Simulation summary

ZrWCoSi2 (zirconium tungsten cobalt silicide) (space group I-4m2, No. 119), (100) face, 5.6-Å-thick slab | BEEF-vdW | magnetic moment: 0.1 μB per atom
hcp Er | BEEF-vdW | magnetic moment: 2.6 μB per atom [experimental value: saturation moment per atom 9.1 μB]
intermetallic Ru2Rh2Co3 (space group R3m, No. 160), (11-20) face, 5.2-Å-thick slab | vdW-DF2 | magnetic moment: 0.9 μB per atom
intermetallic CoPdNi3 (space group Imm2, No. 44) | r²SCAN | magnetic moment: 0.9 μB per atom
MnAg3Se4 (manganese silver selenide) (space group I-42m, No. 121), (100) face, 11.7-Å-thick slab | r²SCAN | magnetic moment: 0.3 μB per atom
Ni (space group Fm-3m, No. 225), (111) face, 12.0-Å-thick slab | r²SCAN | magnetic moment: 0.8 μB per atom
Li2ReBr6 (lithium rhenium bromide) (space group P-31m, No. 162), two-dimensional crystal, layer count 1 | HSE06 (remark: not the ground state) | magnetic moment: 0.3 μB per atom
Ru2Co4PtGeSi4 (space group I4mm, No. 107) | r²SCAN | magnetic moment: 0.3 μB per atom
intermetallic Nb2Fe (space group I4/mmm, No. 139), (100) face, 7.8-Å-thick slab | vdW-DF-C09 | magnetic moment: 0.4 μB per atom
TbRh2Ge2 (terbium rhodium germanide) (space group I4/mmm, No. 139) | PBEsol+SOC | magnetic moment: 1.2 μB per atom [experimental value: saturation moment per atom 1.76 μB (in a saturating field, 1.5 K, extraction magnetometry)]
intermetallic Pu2Pt2In (space group P4/mbm, No. 127) | r2SCAN+SOC (remark: not the ground state) | magnetic moment: 2.0 μB per atom
intermetallic Ni4Pt4Cu (space group I4/mmm, No. 139) | LDA | magnetic moment: 0.3 μB per atom
intermetallic Pt3AgCu8, (001) thin film, thickness ≈ 13 Å, indexed as {111} in the underlying cubic cell, Ni substituted for the outermost Cu | PBEsol | magnetic moment: 0.1 μB per atom
intermetallic FeCoNi (space group Pnma, No. 62), (001) face, 11.2-Å-thick slab | HSE06 | magnetic moment: 1.9 μB per atom
MgCrO3 (magnesium chromium oxide) (space group R-3, No. 148), (0001) face, 9.1-Å-thick slab | PBEsol | magnetic moment: 0.4 μB per atom
FeNiTe (iron nickel telluride) (space group P-3m1, No. 164) | LDA | magnetic moment: 0.8 μB per atom
intermetallic Fe3CoPt4 (space group P4/mmm, No. 123), (110) face, 5.7-Å-thick slab | PBEsol | magnetic moment: 1.6 μB per atom
intermetallic Nb2Cu, (001) thin film, thickness of about 9 Å, with substitution of the outermost Nb by V | HISS | magnetic moment: 0.8 μB per atom
intermetallic MoRh2Co (space group I4/mmm, No. 139), (100) face, 5.6-Å-thick slab | LDA | magnetic moment: 0.4 μB per atom
intermetallic MnFeAl2, (110) thin film, approximately 8 Å thick | PBEsol | magnetic moment: 0.9 μB per atom
BaOsF6 (barium osmium fluoride) (space group R-3, No. 148), (11-20) face, 3.7-Å-thick slab | r2SCAN+D3(BJ)-ATM | magnetic moment: 0.2 μB per atom
CrCoP (space group Pnma), (001) surface, 6.6 Å film | PBEsol | magnetic moment: 0.6 μB per atom
CrMnSe4 (chromium manganese selenide) (space group P2/m, No. 10) | r²SCAN | magnetic moment: 0.9 μB per atom
HfZrTa2Si2 (hafnium zirconium tantalum silicide), (100) thin film, thickness of about 8 Å, with substitution of the outermost Ta by Mo | HISS | magnetic moment: 0.2 μB per atom